hybrid DFT (HSE06) predicts that C9H10AgClN6O4 (P-1) has a theoretical band gap of 3.48 eV.
r2SCAN+rVV10 predicts that RbLuPo2 (R-3m) has a theoretical band gap of 1.43 eV.
GW (G0W0@r2SCAN) predicts that Ba2In2O5 (C2/c) has a theoretical band gap of 2.42 eV. When Ba2In2O5 (Ima2) is measured, the optical gap is 2.94 eV (at an unstated temperature, by diffuse reflectance spectroscopy, on a polycrystal).
hybrid DFT (HSE06) predicts that monoclinic Li₅NpO₆ (C2/m, monoclinic) has a theoretical band gap of 2.95 eV.